First-principles data

Task: estimate the MACE-MPA-0 (machine-learned potential) result for the manganese selenide MnSe [I-4m2] (remark: doubtful).
Answer: mean atomic volume 27 Å³/atom
Measurements on MnSe (P63mc) find a volume of 24.70 Å³/atom (diffraction).

Task: estimate the DFT-r2SCAN result for the magnesium cadmium mercury telluride MgCdHgTe3 [P3m1].
Answer: mean atomic volume 35 Å³/atom